compound; symmetry; functional; remark; average volume per atom [Å3/atom]; observed
triclinic ordered Rb0.75K1.25PdSSe; P1, triclinic; DFT (PBEsol); -; 25.8; -
chalcopyrite AgGaSe2; I-42d; DFT-LDA; -; 23.9; volume 24.26 Å³/atom (diffraction)
orthorhombic MoTaB; Cmcm, orthorhombic; DFT (PBEsol); -; 12.6; -
monoclinic Pt3Ni3CoFe; C2/m, monoclinic; r2SCAN meta-GGA; -; 12.9; -
trigonal Bi8Pt4PdNi3; P-3m1, trigonal; r2SCAN meta-GGA; -; 21.6; -
monoclinic ordered Mg0.8Zn0.2S0.8Te0.2; Cm, monoclinic; DFT (PBEsol); -; 23.7; -
Pt2AuAg3; P-3m1; PET-OMat-S (machine-learned potential); -; 16.8; -
hexagonal CuNiSr2; P63/mmc, hexagonal; r2SCAN+rVV10; -; 29.4; -
monoclinic SrTeV2O8; C2/m, monoclinic; DFT (PBEsol); -; 15.6; SrTeV2O8 (P-1): volume 14.86 Å³/atom (293 K, diffraction)
orthorhombic BaTeI; Immm, orthorhombic; HSE06 hybrid DFT; -; 44.8; -
PbBi2TeSe3; P2/m; rev-vdW-DF2; -; 30.6; -
Nb4VSn2; R-3m; DFT (PBEsol); -; 17.9; -
monoclinic Bi2CaO4; C2/m, monoclinic; SevenNet-0 (machine-learned potential); -; 18.0; -
monoclinic CdRbSbBr2Cl4; C2, monoclinic; DFT (PBEsol); -; 33.7; -
monoclinic Hg3Zn3Se4Te2; Cm, monoclinic; r2SCAN meta-GGA; -; 27.9; -
Fr3CuAg2Sb2; C2/m; N12; -; 37.4; -
orthorhombic CdMg2Ir4Si; Fmm2, orthorhombic; MACE-MPA-0 (machine-learned potential); doubtful: it relaxed to a cell whose proportions differ from the given one's by over 8%; 14.9; -
Ba2ZrTiO6; Fm-3m; PBEsol+U; -; 13.7; -
tetragonal PtCoFe; I4mm, tetragonal; DFT (PBEsol); -; 12.4; -
monoclinic ordered BaPdSe1.5S0.5; Pm, monoclinic; r2SCAN meta-GGA; -; 28.0; -
rhombohedral dibarium nitride; R-3m, rhombohedral; SOGGA; -; 32.9; volume 35.03 Å³/atom (293 K, diffraction)
monoclinic BiCa4Sb3O14; C2/m, monoclinic; DFT (PBEsol); -; 13.1; -
tetragonal SnAu8; I4/mmm, tetragonal; HSE12s; -; 18.2; -
Cr3Si-type PtMo3; -; r2SCAN meta-GGA; -; 15.5; volume 15.50 Å³/atom (diffraction)